DFT results

Experiment gives NbO2 (I41/a) a formation enthalpy of -796 kJ/mol, or -2.75 eV/atom (298 K, thermochemical tables). At the DFT-r2SCAN level, α-NbO2 (#88) shows an energy of formation of -2.79 eV/atom.
According to DFT-r2SCAN, a (211)-oriented surface of La2O7Zr2 (#227) has a surface energy of 1.74 J/m2.
According to DFT-HSE06, Li5N4NbZn (#59) has a theoretical band gap of 3.83 eV.
According to DFT-r2SCAN, Mg2C3 (C2/m) has a net moment of 0.00 μB/atom.
According to a calculation of effective masses (r²SCAN on HSE06's structure, without spin-orbit coupling), corundum-type Ga2O3 has a distance from the electrons' edge to the other spin's of 0.00 eV, an electrons' distance to the next band at their edge of 3.98 eV, a holes' least distance to the next band, among the states near their edge of 0.05 eV, a hole mass in the lightest direction of 1.91 mₑ, a hole mass in the heaviest direction of 1.94 mₑ and a distance from the holes' edge to the other spin's of 0.00 eV.
Experimentally, GeS2 (phase not stated) has a band gap of 3.4 eV and a density of 2.94 g/cm³ (287 K). According to DFT-HSE06, GeS2 (#122) has a theoretical least direct gap of 3.88 eV, a theoretical band gap with spin-orbit coupling of 3.78 eV, a density of 3.07 g/cm³ and an energy above competing phases of 29 meV/atom.
According to DFT-HSE06, Ag23As7HgO32S (#1) has a theoretical band gap of 1.64 eV.
At the DFT-r2SCAN level, Ni16Si7Yb6 (#225) shows a density of 9.23 g/cm³, an energy above competing phases of 16 meV/atom, a cohesive energy of 4.70 eV/atom and a states at Fermi level of 1.35 per eV per atom.
According to DFT-r2SCAN, Nb4Co3NiSn4H (Cm) (no spin) has a volume of 16.4 Å³/atom.
At the r²SCAN+rVV10, against HSE06's band edges level, an Ag atom occupying a Cd lattice site in Al2CdP4Si (#31) shows a Ag's acceptor level above the valence-band top of 0.53 eV and a defect's deepest level, from the nearer band edge of 0.53 eV.
At the DFT-r2SCAN level, Ra2ZnTeO6 (Fm-3m) shows a shear modulus of 38 GPa and a Young's modulus of 104 GPa.
According to r²SCAN+rVV10, against HSE06's band edges, interstitial H in SiSbAs (Pbam) has a defect's donor level, below the conduction-band bottom of 0.60 eV, a defect's acceptor level, above the valence-band top of 0.53 eV, a defect's deepest level, from the nearer band edge of 0.53 eV and a formation energy of interstitial H⁺ at the valence-band top of 1.06 eV.
According to r²SCAN+rVV10, a (210)-oriented surface of InRu2Ta (#225) has a surface energy of 3.05 J/m2.
According to DFT-r2SCAN, LiO6Rh3 (#12) has a bulk modulus of 75 GPa.
At the derived from HSE06, and from the study of doping limits (r²SCAN+rVV10, against HSE06's band edges) level, LaLiTe2 (#156) shows a span between the two doping limits of 1.22 eV.
According to DFT-r2SCAN, Na3S16Sc8Zr3 (#160) has a net moment of 0.00 μB/atom.
At the r²SCAN+rVV10 level, CdAs2 (I4122) shows an energy of the cheapest swap of two unlike atoms of 2.37 eV.
At the DFT-r2SCAN level, Y3Pt (Pnma) shows an energy of formation of -0.76 eV/atom.
According to DFT-r2SCAN, ordered CaHg1.5Cd0.5O3 (#193) has a bulk modulus of 81 GPa.
According to DFT-r2SCAN, B3C21Na4 (#38) has a mean surface energy of the equilibrium shape of 0.66 J/m², a share of the equilibrium shape on its main form of face of 78 %, a flatness of the equilibrium shape of 9.1, an elongation of the equilibrium shape of 1.06 and a sphericity of the equilibrium shape of 0.46.
According to DFT-r2SCAN, Ag7Au2 (#162) has an energy of formation of -0.04 eV/atom.
At the DFT-HSE06 level, dimorphite (As4S3) shows a theoretical band gap of 2.79 eV.
At the DFT-r2SCAN level, Ca3H2Na2O8P2 (#14) shows a density of 2.46 g/cm³, an energy above competing phases of 65 meV/atom and a cohesive energy of 4.93 eV/atom.
According to DFT-r2SCAN, LiSiB (P63mc) has a density of 2.45 g/cm³, an energy above competing phases of 110 meV/atom and a cohesive energy of 4.25 eV/atom.